Calculated properties

Within r2SCAN, tetragonal potassium manganese oxide K3MnO4 [I-42m] is found to have a formation energy of -1.85 eV/atom.

trigonal Al2In4NAs5 [P3m1] (-3% isotropic strain within the (0001) plane) was studied in r2SCAN, where its volume equals 23.2 Å³/atom.

Within r2SCAN, rhombohedral magnesium vanadium nitride MgVN2 [R-3m] (ferromagnetic (10-11) planes stacked antiferromagnetically) is found to have a theoretical band gap of 0.00 eV.

Within HSE12s, monoclinic hafnium tin titanium sulfide HfSn2TiS8 [C2/m] is found to have a theoretical band gap of 1.05 eV.

Within r2SCAN, orthorhombic calcium nickel oxide CaNi2O3 [Pmmn] (with the lattice vectors of CaCu2O3) is found to have a magnetic moment of 0.24 μB/atom.

Within r2SCAN, tetragonal intermetallic Zn5Al2 [I4/mmm] (at 2.5 GPa) is found to have a volume of 15.0 Å³/atom.

rhombohedral magnesium cadmium selenide MgCd3Se4 [R3m] was studied in PET-OMat-S (machine-learned potential), where its volume equals 29.1 Å³/atom.

Within N12, hexagonal-diamond Ge [P63/mmc] ([0001], [1-100] shear strain component = +4.5%) is found to have an energy relative to the unstrained cell of 5.578 meV/atom and a shear stress of 1.756 GPa.

trigonal Pt4SnS3Se7 [P3m1] (-1.5% isotropic strain within the (0001) plane) was studied in HSE06+D3, where its volume equals 21.1 Å³/atom.

orthorhombic manganese iron germanide MnFeGe [Pmmn] (+2.4% isotropic strain within the (001) plane) was studied in PBEsol, where its magnetic moment equals 1.61 μB/atom.

Within PBEsol, InAl5As3P3 [P3m1] is found to have an electron effective mass of 0.33 m_e.

tetragonal intermetallic VMo5Sn2 [P-4m2] was studied in r2SCAN, where its lattice constant a equals 5.088 Å, its lattice constant c equals 5.037 Å, its density equals 9.780 g/cm³ and its mean distance to the nearest neighbour equals 2.603 Å.

CdAl2O4 [Imma] was studied in HSE06, where its longest distance from Al to its first shell of neighbours equals 2.045 Å.

orthorhombic Sn2Te2Se [Cmc21] (ε = -2.25% along [100], all other strain components zero) was studied in PET-MAD-S 1.6 (machine-learned potential), where its energy relative to the unstrained cell equals 3.160 meV/atom and its uniaxial stress, positive in tension equals -1.430 GPa.

Within HSE06, CdS [P3121] is found to have a theoretical smallest direct gap of 2.075 eV. In the lab, CdS (P63mc) shows a band gap of 2.5 eV.

triclinic Pb2ZnMg3S4Se2 [P1] was studied in r2SCAN, where its formation energy equals -1.12 eV/atom.